First-principles data

Within PBEsol, RbAgF5 [C2/m] (remark: without LO-TO splitting) is found to have a highest optical phonon frequency at Γ of 601 cm^-1.
Experimentally, unstrained BiVO4 (monoclinic fergusonite-type (scheelite-derived), C2/c) has a highest zone-centre phonon of 830 cm⁻¹ (single crystal, 300 K, Raman spectroscopy). Within r2SCAN, tetragonal scheelite BiVO4 (uniaxial [001] strain of +2%, laterally clamped) (remark: without LO-TO splitting) is found to have a highest optical phonon frequency at Γ of 818 cm^-1.
InGa5BN7 [R3m] was studied in r2SCAN (remark: without LO-TO splitting), where its highest optical phonon frequency at Γ equals 1129 cm^-1.
ordered Sn0.125Ge0.125Si0.75 [Pm] ([100], [001] shear strain component = +0.75%) was studied in GFN1-xTB (tight binding) (remark: without LO-TO splitting), where its highest optical phonon frequency at Γ equals 469 cm^-1.
Within PET-MAD-S 1.6 (machine-learned potential), Cs3NaAu2AsP [Pm] (remark: without LO-TO splitting) is found to have a highest optical phonon frequency at Γ of 284 cm^-1.
Within r2SCAN, IrGaS [Pmn21] (remark: without LO-TO splitting) is found to have a highest optical phonon frequency at Γ of 419 cm^-1.
Within HSE06, MoSi2C3 [P3m1] (remark: without LO-TO splitting) is found to have a highest optical phonon frequency at Γ of 816 cm^-1.
Ruddlesden-Popper Ba2SnO4 [I4/mmm] ([001], [100] shear strain component = +3%) was studied in r2SCAN (remark: without LO-TO splitting), where its highest optical phonon frequency at Γ equals 605 cm^-1.
Within PET-OMat-S (machine-learned potential), FeGa2Si [P63/mmc] ((0001)-plane biaxial strain: -3.6%, cell clamped out of plane) (remark: without LO-TO splitting) is found to have a highest optical phonon frequency at Γ of 443 cm^-1.
Hg2Ge2P3Sb [C2] (cell parameters taken from Cd2Ge2P3Sb) was studied in r2SCAN (remark: without LO-TO splitting), where its highest optical phonon frequency at Γ equals 361 cm^-1.
Within PBEsol, Cd2GeSiSb4 [I-4] (at 3 GPa) (remark: without LO-TO splitting) is found to have a highest optical phonon frequency at Γ of 346 cm^-1.
Within r2SCAN, Ba2SiS4 [Ama2] (cell parameters taken from Sr2SiS4) (remark: without LO-TO splitting) is found to have a highest optical phonon frequency at Γ of 544 cm^-1.
Within PBEsol, Sb2SO6 [C2/c] (remark: without LO-TO splitting) is found to have a highest optical phonon frequency at Γ of 1128 cm^-1.
KTlH2F4 [I422] was studied in r2SCAN (remark: without LO-TO splitting), where its highest optical phonon frequency at Γ equals 1323 cm^-1.
ScReNi4 [F-43m] was studied in HSE06 (remark: without LO-TO splitting), where its highest optical phonon frequency at Γ equals 387 cm^-1.
Within PBEsol, BaPdPt2O6 [Cmmm] (on the lattice of SrPdPt2O6) (remark: without LO-TO splitting) is found to have a highest optical phonon frequency at Γ of 726 cm^-1.
HfZrCo2Zn [Imm2] was studied in HSE06 (remark: without LO-TO splitting), where its highest optical phonon frequency at Γ equals 255 cm^-1.
Within r2SCAN, Sc2RhPd [Fm-3m] (remark: without LO-TO splitting) is found to have a highest optical phonon frequency at Γ of 258 cm^-1.
Within GFN1-xTB (tight binding), NaAg4Br5 [I4/mmm] (remark: without LO-TO splitting) is found to have a highest optical phonon frequency at Γ of 170 cm^-1.
ZnSnSb2 [I-42d] (uniaxial [110] strain of -3%, laterally clamped) was studied in r2SCAN (remark: without LO-TO splitting), where its highest optical phonon frequency at Γ equals 212 cm^-1.
Y6Zn3AlGa2 [Immm] (+3.6% uniaxial strain along [001]) was studied in PBEsol (remark: without LO-TO splitting), where its highest optical phonon frequency at Γ equals 265 cm^-1.
Within PBEsol, IrAl4 [R-3m] (remark: without LO-TO splitting) is found to have a highest optical phonon frequency at Γ of 358 cm^-1.
Within GFN1-xTB (tight binding), C3Si2 [I41/amd] (remark: without LO-TO splitting) is found to have a highest optical phonon frequency at Γ of 968 cm^-1.
LiSeO3F [C2/m] (cell parameters taken from LiSO3F) was studied in HSE06+D3(BJ) (remark: without LO-TO splitting), where its highest optical phonon frequency at Γ equals 1051 cm^-1.